Crystal; Space group; Case; Method; Remark; Result; observed
decomposition of adsorbed acetylacetonate to CH3C(O)CC(CH3)O* and H* over Ir(111); -; acac: acetylacetonate; non-spin-polarized r2SCAN+rVV10//rev-vdW-DF2; "the same calculation in rev-vdW-DF2 missed its lab check; these minima needn't be the lowest"; "forward barrier from the local minimum just before the transition state 0.133 eV; reverse barrier from the local minimum just after the transition state 0.457 eV"; -
F at the symmetric Σ9 (221)[1-10] tilt GB in Cu (fcc); -; taking the place of copper atoms, 5.21 solute atoms per square nanometre; LAK + Landauer transport; "the same calculation in r2SCAN missed its lab check on pure metals' clean boundaries; the solute changed the boundary's structure"; "specific resistance added to the clean boundary's 0.529 fΩ m²; specific resistance 0.782 fΩ m²; mean electron reflection probability 47.1 %; Landauer conductance per area 0.6022 ×10¹⁵ S/m²"; -
bond scission of adsorbed CH2NH2 that gives CH2* and NH2* on the Si-terminated (10-12) surface of TaSi2; -; -; optB88-vdW//rev-vdW-DF2; "not checked against measurements; the surface itself rearranges"; reaction energy (each species adsorbed separately) -0.77 eV; -
splitting of Ti(CH3)2* into Ti(CH3)* + CH3* on the mixed nitrogen/titanium-terminated TiN(100) surface; -; -; r2SCAN+rVV10//rev-vdW-DF2; this method puts whole depositions too far uphill; reaction energy (each species adsorbed separately) 1.36 eV; -
isolated Cd⁰–Ir⁰ atom pair; -; state: lowest found, energy reference: free atoms; scalar-relativistic CCSD(T); not checked against measurements; "interaction energy (0.9 Å apart) 452.8 eV; interaction energy (1 Å apart) 284.0 eV"; -
bixbyite In2O3; Ia-3; interstitial F next to interstitial H, charge +1, spin 1/2, about C1 symmetry, nucleus: O with 4 In at 2.09 to 2.40 Å, 2.45 Å from the atom with the most spin; PBEsol on HSE06 geometries; the defect's images may have set the spin's place; "isotropic ¹⁷O hyperfine coupling a -14.4 MHz; axial ¹⁷O hyperfine coupling b (A∥ = a + 2b) -47.7 MHz; quadrupole coupling eQVzz/h of ¹⁷O -4.48 MHz; net spin on the atom (in its Voronoi cell) 0.306 electrons"; -
Si(100)-(2×1):H with one H on each dimer atom; -; "etch step (*Si)Si(OH)3 + HF(g) → *SiH + SiF(OH)3(g) (HF breaking the last Si-Si back bond; once the site has reacted with 2 H2O), in-plane supercell area: 1.18 nm2"; RPBE//r2SCAN+rVV10; r2SCAN+rVV10 missed its lab check on barriers; "activation barrier (from the adsorbed state) 1.58 eV; transition-state energy (relative to the separated reactants) 1.35 eV; reverse barrier (from the adsorbed products) 3.13 eV"; -
Al3Ta (tantalum trialuminide); I4/mmm; jump of one matrix tantalum atom into an adjacent vacant tantalum site, D0_22, d = 3.84 Å, Δ(x, y, z) = (0, -1, 0) in fractional coordinates; RPBE + a wind-force scattering model; "the same calculation in r2SCAN missed its lab check; the scattering model may not suit this case; may be far off, as the crystal has few carriers; another atom leaves its site on the way; its sign is often wrong in transition metals"; electron-wind coefficient K, the wind's effective charge times the resistivity (negative if pushed along the electron flow) (current along the jump) -592 μΩ cm; -
F-43m InP containing 6.1×10²⁰ cm⁻³ of S_P defects (3.12% of P sites); -; periodically arranged neutral impurities, cell dimensions from r2SCAN+rVV10 for the undoped crystal, no spin-orbit interaction; LAK on r2SCAN geometries; "not checked against measurements; the sampled k-points may miss some valleys"; Fermi level above the conduction band edge (undoped host with as many electrons in jellium) 0.817 eV; -
SiCl3OC(CH3)(CHC(CH3)(O))* → SiCl2OC(CH3)(CHC(CH3)(O))* + Cl* on the Ru/Si-terminated (110) surface of CsCl-type RuSi; -; -; rev-vdW-DF2; -; "Si-Cl distance in the transition state (breaking bond) 2.22 Å; magnitude of the transition state's imaginary frequency (rigid slab) 50 cm-1; net Bader charge on the adsorbate in the transition state -1.18 e; zero-point correction to the forward barrier -0.03 eV"; -
interstitial H near the interface of Si3N4 on the polar faces of GaN; -; 1.8 Å into the amorphous Si3N4 from interface 2, the N face, (000-1), of GaN against Si3N4, bonded to 1 N at charge +1, bonded to 1 Si at charge -1, Fermi level at the VBM of GaN, against H2 molecules; hybrid DFT (HSE06); "one site in one model; its depth differs with its charge; not checked against measurements"; formation energy (charge -1) 3.25 eV; -
NiAl (nickel monoaluminide); Pm-3m; (201)-oriented surface, Al-terminated (100) vicinal, no reconstruction, lowest-energy step termination at mid-range μ in PBEsol, lowest CN = 8 (Al), Al step excess of −0.5 atoms per period over bulk and terrace contributions; RPBE on rescaled PBEsol geometries; not checked against measurements; work function 4.2 eV; NiAl (CsCl structure (B2), Pm-3m): work function = 4.81 eV ((110) face, photoemission low-energy cutoff)
an O vacancy near the interface of amorphous Al2O3 on amorphous InGaZn4O7; -; 0.4 Å into the amorphous Al2O3 from interface 2, at a site bonded to 2 Al + 1 In; hybrid DFT (HSE06); "one site in one model; this method missed its lab check"; isotropic In-115 hyperfine coupling of the atom with the most spin (charge state +1) 4111.7 MHz; -
Y3Al5O12 garnet; -; Hf_Al defect, at the 16a Wyckoff position with 6 O nearest neighbours, average distance 1.92 Å; DFT (r2SCAN); this charge state isn't settled; "distance from the Hf atom to its nearest neighbour, O (charge -1) 2.02 Å; displacement of the Hf atom from the lattice site (charge -1) 0.17 Å"; -
bare α-Al2O3(0001); -; ordered monolayer of the thiol C6H6S (R-SH → RS* + H*, R = phenyl, H* on a surface anion), 2.56 molecules per nm², 1 per cell; r2SCAN+rVV10 on rev-vdW-DF2 geometries; not checked against measurements; reaction energy per molecule (from the uncoated surface and the gas, negative if favourable) -2.34 eV; -
(21-30)-oriented 180° domain wall in ZnO with the wurtzite structure; -; IDB* wall with one kink per 2.5 unit cells, moving by kink propagation, +1% biaxial strain in the basal plane; LDA on r2SCAN+rVV10 geometries; not checked against measurements; "wall energy 198.7 mJ/m²; barrier for the whole wall to move one step 83.5 mJ/m²"; -
indium zinc oxide (amorphous, 1 In per 1 Zn); -; "O atom (bonded to 1 In and 2 Zn; 3.86 Å from the defect) at interstitial H (charge -1; as H on metal; nearest metals Zn at 1.7 Å, Zn at 1.8 Å, In at 2.2 Å, Zn at 3.3 Å and Zn at 3.3 Å)"; HSE06 on r2SCAN geometries; "such values missed their lab check; a learned potential made the glass; usually not the lowest form at this charge; includes a lasting rearrangement of the glass"; quadrupole coupling C_Q of ¹⁷O 4.25 MHz; -
NiSi (nickel monosilicide); Pnma; Ag diffusion via vacancies, substitutional on the Ni site, paired with a Ni vacancy, b < a < c setting; RPBE on r2SCAN geometries; "not checked against measurements; an upper bound; activation energies built on it missed their lab check"; "migration barrier (along [010]) 2.39 eV; upper bound on the migration barrier (in all three dimensions) 2.45 eV; top of the highest hop in which the guest moves (above the lowest guest-vacancy pair) 1.01 eV"; -
reaction MoO2Br2(g) + 3/8 (CH3)2NNH2(g) → Mo(s) + 3/4 CO2(g) + 3/8 N2(g) + 2 HBr(g) + 1/2 H2O(g); -; -; r2SCAN+rVV10//rev-vdW-DF2; this method missed its lab check, putting depositions too far uphill; "electronic reaction energy 1.55 eV; reaction free energy with each gas at 1 bar (200 °C) -0.09 eV; reaction free energy with each gas at 1 bar (300 °C) -0.38 eV; reaction free energy with each gas at 1 bar (400 °C) -0.67 eV"; -
HfO2 (hafnium(IV) oxide); Pca2_1; Ti_Hf defect, spin-polarized, total moment 2 μB at charge state +2 and 1 μB at charge state +1; DFT (r2SCAN); "the same atoms are lower as another defect; one charge would lose its carrier to a band; such values missed their lab check"; "effective phonon energy (charge +2, along the +2/+1 configuration coordinate) 21 meV; relaxation energy (charge +1, from the geometry of charge +2) 0.95 eV; Huang Rhys factor (charge +1, from the geometry of charge +2) 27; effective phonon energy (charge +1, along the +2/+1 configuration coordinate) 28 meV; emission width at 0 K (electron capture at charge +2) 0.46 eV"; -
rhombohedral BiAlO3; R3c; -; DD-PBE0 on r2SCAN+rVV10 geometries; -; calculated band gap 4.1 eV; -
gas-phase dissociation SnMe3(OiPr)⁺ → SnMe2(OiPr)⁺ + CH3; -; -; ωB97M-V//ωB97X-D3(BJ); not checked against measurements; dissociation energy at 0 K 0.96 eV; -
tetragonal Hf0.5Zr0.5O2:Si (P42/nmc, Si at 6.25% of cations); -; -3% biaxial strain relative to the polar phase's (001) plane, lowest-energy orientation for this phase, one Hf15Zr15Si2O64 SQS cell; HSE06 on r2SCAN+rVV10 geometries; "not checked against measurements; the tetragonal cell is distorted, and is tetragonal only on average"; "highest filled level relative to the polar Pca21 film's (aligned at the anions) -0.16 eV; lowest empty level relative to the polar Pca21 film's (aligned at the anions) 0.02 eV"; -
(11-23) twin interface in TaN (WC type); -; -; RPBE; not checked against measurements; work of separation 3.12 J/m²; -